{"compound": "YGaN2", "space_group": "P-4m2", "method": "PET-MAD-S 1.6 (machine-learned potential)", "formation enthalpy [eV per atom]": -1.00}
{"compound": "pyrite-type GeN2", "method": "r²SCAN", "bulk modulus K [GPa]": 273, "experiment": "bulk modulus 284 GPa"}
{"compound": "CsKRb2Na4Te4", "space_group": "I4mm", "method": "GGA-PBEsol", "lowest Γ-point phonon frequency excluding acoustic modes (imaginary reported as negative) [cm-1]": 44.75, "average ε∞": 4.387, "isotropically averaged refractive index n(λ → ∞)": 2.094, "double refraction (ne − no)": -0.024}
{"compound": "GaSnSe3", "space_group": "P-31m", "system": "+1.5% (0001) biaxial strain, out-of-plane dimension fixed", "method": "mTASK", "calculated electronic band gap [eV]": 0.66}
{"compound": "YTi2InC", "space_group": "P4/mmm", "method": "GGA-PBEsol", "volume [A^3/atom]": 17.4}
{"compound": "CsAlSeS", "space_group": "Ama2", "method": "GGA-PBEsol", "transverse sound velocity vt of the polycrystalline aggregate [km/s]": 1.437, "ΘD (elastic) [K]": 146.1}
{"compound": "Ga2Se2S3", "space_group": "C2/m", "method": "r2SCAN+D3(BJ)", "density ρ [g/cm3]": 4.106, "average nearest-neighbor distance ⟨dNN⟩ [Å]": 2.357, "lattice constant a [Å]": 12.21, "b-axis lattice constant [Å]": 3.625, "lattice constant c [Å]": 8.851, "conventional unit cell angle β [degrees]": 125.7}
{"compound": "ceria (ceric oxide)", "system": "shear strain of +3% between the [001] and [110] directions", "method": "GGA-PBEsol", "lowest Γ-point phonon frequency excluding acoustic modes (imaginary reported as negative) [cm-1]": 272.6, "average ε∞": 7.803, "isotropically averaged refractive index n(λ → ∞)": 2.793, "experiment": "unstrained CeO2 (Fm-3m): refractive index 2.1 (infrared); unstrained CeO2 (fluorite, Fm-3m): electronic permittivity 5.31"}
{"compound": "Y4AlGaN6", "space_group": "C2/m", "method": "GGA-PBEsol", "transverse sound velocity vt of the polycrystalline aggregate [km/s]": 3.404, "ΘD (elastic) [K]": 486.9}
{"compound": "Cr2Ta2C3", "space_group": "C2/m", "system": "+3% (010) biaxial strain, out-of-plane dimension fixed", "method": "SevenNet-l3i5 (machine-learned potential)", "lowest Γ-point phonon frequency excluding acoustic modes (imaginary reported as negative) [cm-1]": 80.75}
{"compound": "tellurium disulfide", "space_group": "R-3m", "system": "+3.6% axial strain along [11-20] at fixed cross-section", "method": "HSE06+D3", "calculated electronic band gap [eV]": 0.47}
{"compound": "V3Zn6Al2Ga", "space_group": "C2/m", "system": "biaxial ε∥ = -0.75%, (001) plane", "method": "PET-OMat-S (machine-learned potential)", "total energy per atom referenced to zero strain [meV atom⁻¹]": 1.337, "mean in-plane stress σ∥ (positive = tensile) [GPa]": -2.015}
{"compound": "ZrGaCd2", "space_group": "I4/mmm", "method": "GGA-PBEsol", "mean density of states in a window of roughly ±0.2 eV centred on EF [states/eV per atom]": 0.760, "mean Fermi speed [10⁵ m/s]": 4.491, "Voigt–Reuss–Hill shear modulus [GPa]": 25.13, "E_VRH [GPa]": 68.98, "stiffness matrix element C11 [GPa]": 119.4, "stiffness matrix element C12 [GPa]": 111.1}
{"compound": "Cd2Zn4S2TeSe3", "space_group": "C2", "method": "r²SCAN", "volume [A^3/atom]": 24.5}
{"compound": "cubic barium silicide", "system": "biaxial ε∥ = +2.4%, (001) plane", "method": "r2SCAN+D4", "remark": "doubtful: the gap is so narrow that the bands may be crossed or inverted", "calculated min. direct gap [eV]": 0.159, "experiment": "BaSi2 (Pnma): smallest direct gap 1.39 eV (film, 500 nm, 295 K, direct absorption edge from photocurrent spectrum)"}
{"compound": "ZrMo3CN3", "space_group": "P3m1", "method": "SevenNet-l3i5 (machine-learned potential)", "Voigt–Reuss–Hill shear modulus [GPa]": 105.8, "E_VRH [GPa]": 288.7, "stiffness matrix element C11 [GPa]": 481.6, "stiffness matrix element C12 [GPa]": 296.0, "stiffness matrix element C13 [GPa]": 256.0, "stiffness matrix element C33 [GPa]": 632.8}
{"compound": "Be2SSe", "space_group": "I-42d", "method": "PET-OMAD-S (machine-learned potential)", "volume [A^3/atom]": 15.5}
{"compound": "CsSnH", "space_group": "Ama2", "method": "GGA-PBEsol", "density ρ [g/cm3]": 4.301, "average nearest-neighbor distance ⟨dNN⟩ [Å]": 2.158, "lattice constant a [Å]": 4.794, "b-axis lattice constant [Å]": 14.09, "lattice constant c [Å]": 5.777, "mean distance d_avg of the 2 nearest atoms from the Cs site [Å]": 2.862}
{"compound": "CaTlSCl", "space_group": "R3m", "method": "AFQMC", "E_coh [eV per atom]": 3.928}
{"compound": "K2VMnF6", "space_group": "Fm-3m", "method": "HSE06", "remark": "without LO-TO splitting", "highest-frequency Γ mode without LO–TO splitting [cm-1]": 522}
{"compound": "Zr2NbB6", "space_group": "P6/mmm", "method": "GGA-PBEsol", "remark": "without LO-TO splitting", "highest-frequency Γ mode without LO–TO splitting [cm-1]": 814}
{"compound": "InAsO2", "space_group": "R-3m", "system": "on the lattice of InScO2", "method": "GGA-PBEsol", "remark": "without LO-TO splitting", "highest-frequency Γ mode without LO–TO splitting [cm-1]": 546}
{"compound": "RbLiMgS2", "space_group": "I-4m2", "method": "GGA-PBEsol", "calculated electronic band gap [eV]": 3.14}
{"compound": "Pb3ZnSnTe5", "space_group": "R3m", "method": "SG4", "volume [A^3/atom]": 30.2}
{"compound": "yttrium hypocarbide electride", "method": "PET-OMAD-S (machine-learned potential)", "remark": "without LO-TO splitting", "highest-frequency Γ mode without LO–TO splitting [cm-1]": 407}
{"compound": "Ti3Ru2In3", "space_group": "P-62m", "method": "WC", "calculated electronic band gap [eV]": 0.00}
{"compound": "Hf2ZrSSe5", "space_group": "Cm", "system": "biaxial ε∥ = +2%, (001) plane", "method": "HSE06+D3", "volume [A^3/atom]": 26.0}
{"compound": "Pb4SSeTe2", "space_group": "R-3m", "method": "r2SCAN+rVV10", "volume [A^3/atom]": 30.7}
{"compound": "ruthenium diselenide", "space_group": "P42/mnm", "method": "r²SCAN", "mean density of states in a window of roughly ±0.2 eV centred on EF [states/eV per atom]": 0.479}
{"compound": "CdZn4Te4S", "space_group": "I-4", "method": "PET-MAD-S 1.6 (machine-learned potential)", "stiffness matrix element C44 [GPa]": 30.72, "ν (Hill average)": 0.298, "polycrystalline longitudinal sound velocity [km/s]": 3.785, "transverse sound velocity vt of the polycrystalline aggregate [km/s]": 2.029, "ΘD (elastic) [K]": 223.3}
{"compound": "CdSnGeZnO4", "space_group": "Pm", "method": "LDA", "remark": "doubtful", "electron effective mass m* [mₑ]": 0.18}
{"compound": "TaAu", "space_group": "P4/nmm", "system": "-2.4% uniaxial strain along [100]", "method": "r²SCAN", "remark": "doubtful", "total energy per atom referenced to zero strain [meV atom⁻¹]": 8.229}